DFT results

Formula & Space group & Case & expt. & Theory & Remark & Result \\
\hline
Mo$_2$O$_3$ & R$\bar{3}$c, rhombohedral & - & - & r2SCAN & - & unit cell dimension a 4.651 angstrom; unit-cell parameter c 16.82 angstrom; ρ 7.584 g/cc; average nearest-neighbor distance ⟨d$_{NN}$⟩ 2.051 angstrom; shortest O nearest-neighbour distance 2.051 angstrom; maximum first-shell bond length around oxygen 2.130 angstrom \\
PbGe13Si2 & P3m1 & - & - & PET-OMAD-S (machine-learned potential) & - & average volume per atom 23 A^3/atom \\
K$_2$PdS$_2$ & Pbam, orthorhombic & - & - & rSCAN & doubtful: it includes the strain energy of another functional's geometry & relative energy vs. the Immm polymorph 23.71 meV/atom \\
Zr$_3$WSe$_8$ & R$\bar{3}$m, rhombohedral & - & - & PET-OMat-S (machine-learned potential) & doubtful: it includes the strain energy of another functional's geometry & formation energy from the elements -1.0 eV atom⁻¹ \\
RhRu$_7$ & Fm$\bar{3}$m, cubic & - & - & RPA@r2SCAN & - & formation energy from the elements 0.1 eV atom⁻¹ \\
Cs$_3$RbO$_2$ & P$\bar{4}$m2, tetragonal & - & - & SCAN+rVV10 & - & formation energy from the elements -1.1 eV atom⁻¹ \\
CrCu3 & I4/mmm & - & - & PET-OMat-S (machine-learned potential) & - & G$_{Hill}$ 49.52 GPa; Hill-averaged Young's modulus 130.2 GPa; ν (Hill average) 0.314; longitudinal wave speed c$_L$ in a polycrystal 4.786 km s⁻¹; transverse acoustic velocity v$_T$ in polycrystalline form 2.490 km s⁻¹; Debye temperature derived from elastic moduli 356.4 K \\
hexagonal diamond Si & - & +0.75% [11$\bar{2}$0]/[0001] shear strain & unstrained Si (Fd-3m): electron mass 0.26 mₑ (a conductivity mass) & LDA & doubtful & electron effective mass m* 0.27 m₀ \\